Computed values

Crystal & Symmetry & Case & Theory & Remark & Result & lab value \\
\hline
Mg3Cd3Se5Te & P3m1 & - & DFT-PBEsol & - & harmonic average of the effective mass of holes over crystal directions 0.299 m_0 & - \\
Co6BGe2 & P-62m & - & PBEsol+DMFT & - & max. long-lived d moment (PM state) 0.479 μ_B; highest instantaneous on-site magnetic moment of the d electrons 1.475 μ_B; quasiparticle mass renormalisation 1.806 & - \\
Fe14AlSn & Cmmm & +1% biaxial strain in the (010) plane & DFT-r2SCAN & - & net magnetic moment μ 2.30 Bohr magnetons per atom & - \\
Mn3Sn2 & Pnma & +1.8% shear strain between [100] and [010] & DFT-HSE06 & - & net magnetic moment μ 2.51 Bohr magnetons per atom & - \\
Ru3Co4Ag & Cm & - & DFT-PBEsol & - & DOS near E_F (about ±0.2 eV) 1.143 states/eV per atom; spin polarization near the Fermi level -17.05 %; highest spin magnetic moment among all atomic sites 1.634 μ_B & - \\
In2Ga3Al2Sb7 & R3m & - & PET-OMat-S (machine-learned potential) & without LO-TO splitting & highest-frequency Γ mode without LO–TO splitting 309 1/cm & - \\
Ta4Ru3Co & I4/mmm & - & DFT-PBEsol & - & V/N 15.1 Å³ per atom & - \\
Ge2N2O & Imm2 & +2% biaxial strain in the (100) plane & DFT-PBEsol & - & V/N 14.3 Å³ per atom & unstrained Ge2N2O (Cmc21): volume 13.68 Å³/atom (diffraction) \\
Ge3Si4C3 & R3m & - & DFT-r2SCAN & - & DOS near E_F (about ±0.2 eV) 0.182 states/eV per atom & - \\
iron diboride & P6/mmm & - & SOGGA11 & doubtful: it relaxed to a cell whose proportions differ from the given one's by over 8% & V/N 8.2 Å³ per atom & volume 8.12 Å³/atom (diffraction) \\
FeTi2Si2 & C2/m & - & DFT-PBEsol & - & V/N 13.7 Å³ per atom & - \\
Si & P43212 & - & DFT-HSE06 & - & E_onset (α = 10 μm⁻¹) 2.400 eV; optical reflectance for 589 nm light 45.77 %; index of refraction at 589 nm 5.182; extinction coefficient k at 589 nm 0.059; index of refraction at 193 nm 1.108; extinction coefficient k at 193 nm 3.042 & Si (Fd-3m): refractive index 3.42 (mid-infrared) \\
La2MnCuSi4 & Amm2 & - & DFT-r2SCAN & - & calculated band gap 0.00 eV & - \\
monoclinic silver carbonate & - & +2% uniaxial strain along [001] & DFT-r2SCAN & doubtful & harmonic average of the effective mass of holes over crystal directions 1.139 m_0 & - \\
zirconium titanate & P-42_1m & - & DFT-PBEsol & - & lattice parameter a 4.722 angstrom; unit cell dimension c 6.199 angstrom; D_calc 4.879 g/cm^3; average nearest-neighbor distance 1.971 angstrom; minimum first-shell coordination distance d_min of Ti 1.940 angstrom; maximum first-shell Ti–neighbour separation r_max 2.011 angstrom & ZrTiO4 (orthorhombic, Pbcn): density 5.06 g/cm³ \\
RhTi4Al5 & P4/mmm & - & BEEF-vdW & - & ΔE_f -0.53 eV/atom & - \\